First-principles data

zinc telluride by r²SCAN+D4 → volume 28.2 Å3/atom [experiment: volume 28.22 Å³/atom (diffraction)]
AgCu3Pt (space group Cm, monoclinic) by PET-OMat-S (machine-learned potential) → formation energy -0.02 eV atom⁻¹
ordered Mg0.75Zn0.25O (space group Cmmm, orthorhombic) by RPBE → volume 10.1 Å3/atom
ordered Ga0.75Al0.25N (space group P3m1, trigonal) by DFT (r2SCAN) → calculated band gap 2.96 eV [experiment: Ga0.75Al0.25N (alloy, P63mc): band gap 3.95 eV (film, 106 nm, 300 K, spectroscopic ellipsometry)]
Co4GeSi3 (space group R3), +1.12% shear strain between [11-20] and [0001] by PET-OMat-S (machine-learned potential) → energy difference ΔE with respect to the unstrained lattice 0.434 meV/atom, shearing stress (τ) 1.107 GPa
ordered PbS0.5Se0.5 (space group P2/m, monoclinic) by DFT (r2SCAN) (remark: doubtful) → reciprocal of the direction-averaged inverse hole effective mass 0.122 m_0
BaTi2O5 (space group C2/m), +3% biaxial strain in the (001) plane, other dimensions held by SevenNet-0 (machine-learned potential) → energy difference ΔE with respect to the unstrained lattice 22.95 meV/atom, mean biaxial stress (tension positive) 8.760 GPa
GaSi (space group Pm-3m, cubic) by DFT (LDA) → formation energy 0.35 eV atom⁻¹
alpha-quartz-type iron phosphate (space group P3_121, trigonal), under biaxial strain of -0.5% in the (11-20) plane by PBE0 (remark: not the ground state) → calculated band gap 4.79 eV
wurtzite BP (space group P63mc), at 7.5 GPa by DFT (PBEsol) → volume 11.1 Å3/atom [experiment: BP (F-43m) at ambient pressure: volume 11.68 Å³/atom (diffraction)]
Au2CdInSn (space group P-6m2, hexagonal) by DFT (PBEsol) → calculated band gap 0.00 eV
orthorhombic platinum silicide, (001) biaxial strain, ε∥ = +2%, ε⊥ = 0 by WC → calculated band gap 0.00 eV [experiment: unstrained PtSi (B31, Pnma): band gap 0 eV (a metal, no gap)]